First-principles data

Formula  Symmetry  Case  experimental value  Theory  Remark  Result
orthorhombic cesium lead bromide  -  -  -  r²SCAN0  -  formation energy -1.55 eV/atom
weissbergite (TlSbS2)  P-1  on the r2SCAN+rVV10 structure  -  r²SCAN+rVV10 with independent particles and G0W0's gap, at 589 nm  -  refractive index 3.40; birefringence 0.670
NaCl-type indium monotelluride  -  -  -  RPBE  without LO-TO splitting  highest zone-center phonon frequency 68 cm-1
cubic iridium triantimonide  Im-3  -  -  HSEsol  -  calculated least direct gap 0.82 eV
β-cesium sulfate  -  -  -  revTPSS  without LO-TO splitting  highest zone-center phonon frequency 1103 cm-1
LiI  Fm-3m  -  band gap = 6.1 eV (rock salt, mostly low-temperature values)  AM05  -  calculated least direct gap 4.30 eV
trigonal TlAgSe2  P-31m  -  volume = 28.01 Å³/atom (diffraction)  revTPSS  -  volume 27.9 Å³/atom
β-potassium hexafluoroaluminate  -  -  -  DFT (PBE)  -  volume 16.1 Å³/atom
cubic yttrium dialuminide  Fd-3m  -  formation enthalpy = -160 kJ/mol (give or take 0.026, at 298 K, by high-temperature Calvet calorimetry)  HSE06 hybrid DFT  -  formation energy -0.60 eV/atom
1T-vanadium(II) chloride  -  -  -  B3LYP  it relaxed far from the starting structure; in its own antiferromagnetic order  net magnetic moment 0.00 μB/atom
Cs2Hg6S7  P42nm  -  volume = 27.62 Å³/atom (215 K, diffraction)  r2SCAN meta-GGA  -  volume 28.2 Å³/atom
RuB2-type osmium diboride  -  -  -  PBE+D3  -  formation energy -0.23 eV/atom
orthorhombic EuCdGeS4  Ama2  -  -  revPBE  -  volume 25.6 Å³/atom
tetragonal Pb2MnO4  P-42_1c  -  volume = 14.98 Å³/atom (diffraction)  PBE+D3  -  volume 15.2 Å³/atom
sinoite (disilicon dinitride oxide)  -  -  -  r²SCAN+D4  -  calculated band gap 5.69 eV
scheelite-type PbWO4  I41/a  -  band gap = 3.9 eV (scheelite)  r²SCANh  -  calculated least direct gap 4.52 eV
trigonal lithium hexafluorozirconate  P-31m  -  -  DFT (PBE)  without LO-TO splitting  highest zone-center phonon frequency 554 cm-1
Ta4AlC3  P63/mmc  -  highest zone-centre phonon = 685 cm⁻¹ (α, highest Raman-active mode, E1g, Raman spectroscopy)  vdW-DF-cx  without LO-TO splitting  highest zone-center phonon frequency 722 cm-1
monoclinic Tl2Hg3S4  C2/c  -  -  PBE+D3  -  calculated least direct gap 1.66 eV
monoclinic SrHI3O9  P2_1/c  -  -  DFT (PBE)  -  volume 16.1 Å³/atom
tetragonal osmium dioxide  P4_2/mnm  -  -  rVV10  -  calculated band gap 0.00 eV
monoclinic zinc phosphorus trisulfide  C2/m  -  -  OFR2  -  volume 20.0 Å³/atom
hexagonal yttrium orthoaluminate  P6_3/mmc  -  a = 3.678, c = 10.52 Å (hexagonal)  DFT (PBEsol)  -  lattice constant a 3.446 Å; lattice constant c 11.352 Å
half-Heusler hafnium nickel tin  F-43m  -  -  PBE0  -  formation energy -0.74 eV/atom
Ti3GeC2 MAX phase  -  -  -  LAK  the same as without the splitting, since it is a metal in LAK  highest phonon at Γ with LO-TO splitting 672 cm⁻¹
α-lithium oxide  -  -  optical gap = 6.6 eV (optical absorption)  HSEsol  -  calculated band gap 6.58 eV
wolframite-type MgWO4  P2/c  -  bulk modulus = 144 GPa (single crystal, high-pressure single-crystal diffraction of Macavei and Schulz)  PET-OMat, Reuss's bound at 300 K, on a structure that the potential relaxed and DFT didn't  -  bulk modulus 126 GPa
anatase titanium dioxide  -  -  highest zone-centre phonon = 639 cm⁻¹ (anatase, powder, Raman)  HSE06+D3  without LO-TO splitting  highest zone-center phonon frequency 655 cm-1
Ni2NbAl  Fm-3m  -  -  optB88-vdW  -  formation energy -0.45 eV/atom
rhombohedral cadmium chloride  R-3m  on the r2SCAN+rVV10 structure  band gap = 6.4 eV (single crystal, near-normal-incidence reflectance)  DD-RSH-CAM with spin-orbit coupling  -  calculated least direct gap 6.75 eV
orthorhombic ScSI  Pmmn  -  -  RPBE  -  formation energy -1.62 eV/atom
monoclinic tungsten tetrachloride  C2/m  -  formation enthalpy = -443.1 kJ/mol (298 K)  PBE+U  -  formation energy -1.13 eV/atom